MgTa2O6 (P42/mnm): theory against experiment

Band gap
- calculated, mBJ: 4.13 eV
- calculated, revTPSS: 2.99 eV
- calculated, GW (G₀W₀@r²SCAN): 4.80 eV
- calculated, DFT-PBE: 2.89 eV
- calculated, PBE0: 5.22 eV
- calculated, DFT-r2SCAN: 3.40 eV
- calculated, DFT-PBEsol: 2.88 eV
- calculated, SCAN+rVV10: 3.31 eV
- calculated, DFT-HSE06: 4.44 eV
- calculated, RPBE: 2.90 eV
- calculated, MS2: 3.06 eV
- calculated, r²SCAN+D4: 3.41 eV
- calculated, vdW-DF3-opt1: 2.96 eV
- calculated, HSE06, corrected for spin-orbit coupling: 4.46 eV
- expt.: 4.28 eV (absorption edge in optical transmission)

Lattice constant a
- calculated, DFT (LDA): 4.683 Å
- calculated, RPBE: 4.815 Å
- calculated, r²SCAN+D3: 4.711 Å
- calculated, PBE+D3: 4.742 Å
- calculated, BLYP: 4.811 Å
- calculated, DFT-PBEsol: 4.728 Å
- calculated, DFT-HSE06: 4.723 Å
- calculated, PBE0: 4.722 Å
- calculated, DFT-PBE: 4.774 Å
- calculated, r²SCAN0: 4.696 Å
- calculated, HSE06+D3: 4.689 Å
- calculated, DFT-r2SCAN: 4.724 Å
- calculated, r²SCAN+rVV10: 4.71 Å
- calculated, r²SCANh: 4.712 Å
- expt.: 4.713 Å (trirutile)

Lattice constant c
- calculated, r²SCAN+rVV10: 9.177 Å
- calculated, PBE0: 9.187 Å
- calculated, HSE06+D3: 9.139 Å
- calculated, DFT-PBEsol: 9.181 Å
- calculated, HSEsol: 9.138 Å
- calculated, DFT (LDA): 9.103 Å
- calculated, DFT-HSE06: 9.185 Å
- calculated, r²SCAN+D3: 9.174 Å
- calculated, PBE+D3: 9.212 Å
- calculated, r²SCAN0: 9.156 Å
- calculated, DFT-PBE: 9.253 Å
- calculated, DFT-r2SCAN: 9.191 Å
- calculated, revPBE+D3: 9.217 Å
- calculated, r²SCANh: 9.176 Å
- expt.: 9.2 Å (trirutile)
- expt.: 9.187 Å (trirutile)

Bulk modulus
- calculated, DFT-r2SCAN: 195 GPa
- calculated, r²SCAN+rVV10: 200 GPa
- expt.: 205.8 GPa (powder, high-pressure synchrotron X-ray diffraction)

Volume
- calculated, PET-OMat-S+D3(BJ) (machine-learned potential): 11.54 Å³/atom
- calculated, revPBE: 11.92 Å³/atom
- calculated, DFT-HSE06: 11.38 Å³/atom
- calculated, BLYP: 11.98 Å³/atom
- calculated, HSEsol: 11.18 Å³/atom
- calculated, r²SCAN0: 11.22 Å³/atom
- calculated, B3LYP: 11.63 Å³/atom
- calculated, SevenNet-0 (machine-learned potential): 11.73 Å³/atom
- calculated, PBE0: 11.38 Å³/atom
- calculated, DFT-PBE: 11.72 Å³/atom
- calculated, DFT (LDA): 11.09 Å³/atom
- calculated, DFT-PBEsol: 11.4 Å³/atom
- calculated, DFT-r2SCAN: 11.4 Å³/atom
- calculated, PET-OMat-S (machine-learned potential): 11.74 Å³/atom
- expt.: 11.38 Å³/atom (diffraction)

Static dielectric constant
- calculated, r²SCAN+D3: 30.5
- calculated, DFT (LDA): 29.8
- calculated, r²SCAN0: 28.5
- calculated, r²SCAN+D4: 30.7
- calculated, DFT-PBEsol: 31.92
- calculated, DFT-PBE: 35.4
- calculated, DFT-r2SCAN: 31.3
- calculated, HSEsol: 28.7
- calculated, r²SCAN+rVV10: 30.3
- calculated, PBE0: 30.6
- calculated, r²SCANh: 30.3
- calculated, revPBE+D3: 33.3
- calculated, HSE06+D3: 28.4
- calculated, DFT-HSE06: 30.6
- expt.: 30.3 (ceramic, at microwave frequency)
- expt.: 28 (ceramic, 298 K)
- expt.: 30.5 (powder, microwave dielectric measurement)